First-principles data

Crystal  Symmetry  System  Theory  Remark  Result  experiment
Zn$_5$S$_4$Te  I-4  -  PET-OMat-S+D3(BJ) (machine-learned potential)  without LO-TO splitting  highest phonon wavenumber at q = 0 (without LO–TO splitting) 328 1/cm  -
Cu$_2$HgTiS$_4$  I-42m  -  r²SCAN  -  minimum optical phonon frequency ω$_{min}$ at the Γ point (imaginary modes negative) 43.62 1/cm  -
SrInAlTeSe$_3$  Aem2  -  r²SCAN  -  minimum optical phonon frequency ω$_{min}$ at the Γ point (imaginary modes negative) 47.58 1/cm; average electronic part of the relative permittivity 5.882; orientationally averaged refractive index in the long-wavelength limit 2.425  -
Pt2CuIn  Fm-3m  -  LDA (VWN)  -  N(E) within ~0.2 eV of E$_F$ 0.454 states/eV per atom; avg. Fermi velocity v$_F$ 7.237 10⁵ m/s  -
Au$_3$Cu$_2$In  P-6m2  -  r²SCAN  without LO-TO splitting  highest phonon wavenumber at q = 0 (without LO–TO splitting) 212 1/cm  -
PbSi$_3$  P-6m2  -  r²SCAN  -  volume 24.4 Å3/atom  -
CsLiCdO$_2$  C2/m  -  MACE-MPA-0 (machine-learned potential)  -  minimum optical phonon frequency ω$_{min}$ at the Γ point (imaginary modes negative) 38.72 1/cm  -
Ag$_3$Sb  Pmmn  -  r²SCAN  -  volume 19.5 Å3/atom  volume = 19.03 Å³/atom (diffraction)
PtHgS$_2$  P3m1  -  WC  doubtful: it includes the strain energy of another functional's geometry  formation energy from the elements -0.27 eV atom⁻¹  -
MgY$_3$O  Pm-3m  -  GGA-PBEsol  -  N(E) within ~0.2 eV of E$_F$ 0.672 states/eV per atom; Voigt–Reuss–Hill shear modulus 50.49 GPa; Young's modulus E in the Hill approximation 123.3 GPa; elastic stiffness c11 133.4 GPa; elastic stiffness c12 43.61 GPa; elastic stiffness c44 54.62 GPa  -
Cr4IrRh3  I4/mmm  -  PET-OMat-S (machine-learned potential)  -  volume 12.9 Å3/atom  -
L12 TiPd$_3$  -  -  LDA  -  minimum optical phonon frequency ω$_{min}$ at the Γ point (imaginary modes negative) 147.0 1/cm  -
GeSi$_2$  Imma  at 6 gigapascals  rMS-RPBEl  -  volume 19.9 Å3/atom  -
Rb$_2$PdF$_6$  P-3m1  -  r²SCAN  -  minimum optical phonon frequency ω$_{min}$ at the Γ point (imaginary modes negative) 74.35 1/cm; average electronic part of the relative permittivity 2.453; orientationally averaged refractive index in the long-wavelength limit 1.566; signed birefringence (n$_ε$ − n$_ω$) -0.040  -
Al$_5$N$_2$As$_3$  I-4m2  -  PET-OMat-S (machine-learned potential)  -  minimum optical phonon frequency ω$_{min}$ at the Γ point (imaginary modes negative) 69.21 1/cm  -
rhombohedral Sb  R-3m  -3% biaxial strain in the (10-10) plane  PET-OMAD-S (machine-learned potential)  -  minimum optical phonon frequency ω$_{min}$ at the Γ point (imaginary modes negative) 46.59 1/cm  -
Ba$_2$Er$_2$O$_5$  C2/m  (010) plane strained biaxially by +1.5%  GGA-PBEsol  -  highest spin moment of any atom 2.861 Bohr magnetons; strain energy E$_s$ 2.580 meV per atom; average in-plane normal stress (+ tensile, − compressive) 1.624 GPa  -
tantala (Ta$_2$O$_5$)  C2/m  (100) plane strained biaxially by -2%  AM05  -  strain energy E$_s$ 6.274 meV per atom; average in-plane normal stress (+ tensile, − compressive) -2.810 GPa  -
Rh$_3$Pd  I4/mmm  -  optB88-vdW  -  N(E) within ~0.2 eV of E$_F$ 1.519 states/eV per atom; avg. Fermi velocity v$_F$ 3.461 10⁵ m/s  -
Pd$_5$Ag  P4/mmm  -  GGA-PBEsol  -  volume 14.9 Å3/atom  -
HfZrTiS6  Cm, no. 8  -  mBEEF  doubtful: it includes the strain energy of another functional's geometry  formation energy from the elements -1.60 eV atom⁻¹  -
Ta$_2$WO$_8$  Cm  -  r²SCAN0  -  calculated minimum direct band gap 4.532 eV  -
ZrAuGa  C2/m  -  GGA-PBEsol  -  room-temperature resistivity 44.5 μΩ cm  -
Ta$_2$Zr$_3$VN$_6$  P-6m2  -  HSE  -  calculated VBM–CBM gap 0.00 eV  -
Ag2InAlSe4  I-4  -  DD-RSH-CAM  -  calculated minimum direct band gap 2.001 eV  -
Co2HfSi2  I4/mmm  +1.5% biaxial strain in the (100) plane, other dimensions held  r²SCAN  without LO-TO splitting  highest phonon wavenumber at q = 0 (without LO–TO splitting) 504 1/cm  -
TiHfMoSi6  P2  -  GGA-PBEsol  -  formation energy from the elements -0.61 eV atom⁻¹  -
La4O4TeS  Cmmm  -  GGA-PBEsol  -  average electronic part of the relative permittivity 6.387; average lattice thermal conductivity at room temperature 2.793 W m-1 K-1; mean phonon thermal conductivity κ$_{ph}$ at room temperature, excluding phonon-isotope scattering 2.802 W m-1 K-1; orientationally averaged refractive index in the long-wavelength limit 2.527  -
Si$_3$Sn  C2/m  -  MS1  -  calculated minimum direct band gap 0.458 eV  -
chalcopyrite magnesium germanium phosphide  -  +2% equibiaxial strain in (100), other strain components zero  GGA-PBEsol  without LO-TO splitting  highest phonon wavenumber at q = 0 (without LO–TO splitting) 361 1/cm  -
SrCuF4  I4/mcm  -  SCAN  -  highest spin moment of any atom 0.796 Bohr magnetons  -
molybdenum dinitride (MoN$_2$)  P-6m2  at 16 gigapascals  GGA-PBEsol  -  calculated VBM–CBM gap 0.98 eV  -